Ca2YGa6, (10-10) film, about 13 Å thick ({11-20} on the underlying hexagonal axes), with Sc for the outermost Ca / HSE12s+SOC / density of states within about 0.2 eV of the Fermi level: 0.429 states/eV per atom
SnSi7C8 [Fmm2], In substituting for Si (site 1 of 3), 1 in 14 / TPSS (remark: doubtful) / net spin moment of the cell: 0.277 μB / largest spin moment on one atom: 0.050 μB
ZnBeGe₂As₄ [No. 121], (100) facet, t_film = 13.8 Å / HISS / computed smallest direct gap: 0.211 eV
Al₃V₂ [No. 213], (001) facet, t_film = 8.3 Å / DFT-HSE06 (remark: doubtful: it includes the strain energy of another functional's geometry) / surface energy: 1.80 J/m²
Pt₈Y₂P [No. 8] / SCAN+rVV10 / density of states within about 0.4 eV of the Fermi level: 0.418 states/eV per atom
PtNi₃La₂Si₂Ge₂ [No. 24] / HISS / volume: 16.8 Å³ per atom
Pt7Cu4 [P-1] / MEAM (force field) / shear modulus (Hill average): 50.28 GPa / Young's modulus (Hill average): 139.9 GPa / Poisson's ratio (Hill average): 0.392 / longitudinal speed of sound in a polycrystal: 4.029 km/s / transverse speed of sound in a polycrystal: 1.702 km/s / elastic Debye temperature: 237.2 K
ordered RhIn₀.₂Al₀.₈ [No. 123], Zn replacing Al (site 1 of 2), 1/16 substitution / DFT-HSE06 / density of states within about 0.4 eV of the Fermi level: 0.190 states/eV per atom
Ir4CuGa3 [I4/mmm], (100) surface, 8.5 Å film / DFT-PBEsol / density of states within about 0.2 eV of the Fermi level: 0.589 states/eV per atom
ordered Cd₀.₂₅Hg₀.₇₅Se₀.₅S₀.₅ [No. 35] / mBEEF / formation energy: -0.31 eV per atom
Mo₄Nb₅ [No. 139] / SevenNet-l3i5 (machine-learned potential) / volume: 17.1 Å³ per atom
Ca4Zn3Sn [R-3m], In substituting for Zn (8-fold site), 1 in 12 / BLYP (remark: doubtful: it includes the strain energy of another functional's geometry) / substitution energy: -0.61 eV
Ta₂BaNaO₆ [No. 65] / vdW-DF3-opt1 / density of states within about 0.4 eV of the Fermi level: 0.171 states/eV per atom
Sn₃Pr, slab model of the (111) surface, thickness ~8 Å, Pb replacing the outermost Sn atoms / DFT-PBEsol / mean distance to the nearest neighbour: 3.231 Å / height between the outermost atoms: 5.763 Å / distance from a replaced site to the nearest atom of the rest of the film: 3.305 Å
In₇P₂As₂Sb₃ [No. 1], neutral vacant In site (site 6 of 7), 28-atom host supercell, chemical potentials taken from the elemental phases / DFT-PBEsol / formation energy: 2.45 eV
CdZnZr₄O [No. 2] / SevenNet-0 (machine-learned potential) (remark: doubtful: it relaxed to a cell whose proportions differ from the given one's by over 8%) / transverse speed of sound in a polycrystal: 2.231 km/s / elastic Debye temperature: 277.7 K
ordered Ba₀.₅Sr₀.₅RuO₃ [No. 121], (100) facet, t_film = 11.1 Å / DFT-HSE06 (remark: doubtful: it includes the strain energy of another functional's geometry) / surface energy: 1.01 J/m²
Si₂Se, 2D slab / HISS / computed widest gap near the Fermi level: 1.023 eV / computed gap between filled and empty levels: 1.023 eV
In₄Y₃ [No. 148], neutral vacant In site (8-fold site), calculated in a cell of 28 atoms / r2SCAN+SOC / density of states within about 0.4 eV of the Fermi level: 0.636 states/eV per atom
W₃NbTa₂C₆ [No. 8], Mo replacing W (site 2 of 3), 1/6 substitution / DFT-r2SCAN / density of states within about 0.4 eV of the Fermi level: 0.496 states/eV per atom
SrCa2ZnO4 [Cmcm], Al substituting for Zn, 1 in 4 / r2SCAN+SOC / substitution energy: -1.37 eV
HfBa₂O₄ [No. 139], Ta replacing Hf, 1/5 substitution / WC (remark: doubtful: the moment doesn't fit the electron count, so bands are partly filled on this k-mesh) / net spin moment of the cell: 0.531 μB / largest spin moment on one atom: 0.189 μB
Bi₂Cu₂CaO₄Se₂ [No. 139], neutral Bi-on-Cu antisite, calculated in a cell of 33 atoms / r2SCAN+D3(BJ) / density of states within about 0.4 eV of the Fermi level: 0.400 states/eV per atom
GaAu₂Ba₅ [No. 69] / AM05 / density of states within about 0.4 eV of the Fermi level: 1.038 states/eV per atom
MnFe11Pt2Pd2 [Amm2], neutral Fe vacancy (site 5 of 7), 32-atom cell / DFT-PBEsol / density of states within about 0.4 eV of the Fermi level: 1.122 states/eV per atom / spin polarisation near the Fermi level: -28.15 % / net spin moment of the cell: 64.91 μB / largest spin moment on one atom: 3.345 μB
Ag5Al [P-62m], (10-10) surface, 8.6 Å film / DFT-PBEsol / surface energy: 1.20 J/m²
CuI [P-3m1], sheet, 2 layers / HISS+SOC / computed smallest direct gap: 3.349 eV / hole mass (harmonic mean over directions): 0.389 m_e [experiment: bulk CuI (F-43m): band gap = 2.95 eV]
AuPdLaGe₂ [No. 129], (100) facet, t_film = 6.6 Å / vdW-DF-cx (remark: doubtful: it includes the strain energy of another functional's geometry) / surface energy: 1.44 J/m²
ordered In₀.₆₂₅Ga₀.₃₇₅P₀.₆₂₅Sb₀.₃₇₅ [No. 1], Ru replacing Ga (site 2 of 3), 1/6 substitution / OFR2 (remark: doubtful: it includes the strain energy of another functional's geometry) / substitution energy: 1.83 eV
Rb2Sb2SSe3 [P1], K substituting for Rb (next to 1 S and 5 Se), 1 in 8 / DFT-HSE06 / computed widest gap near the Fermi level: 2.198 eV / computed gap between filled and empty levels: 2.198 eV
Cu₂SrSe₂ [No. 164] / rev-vdW-DF2 / computed band gap: 0.29 eV
InCa₃NSb₂ [No. 71], neutral vacant In site, calculated in a cell of 35 atoms / DFT-r2SCAN / density of states within about 0.4 eV of the Fermi level: 0.500 states/eV per atom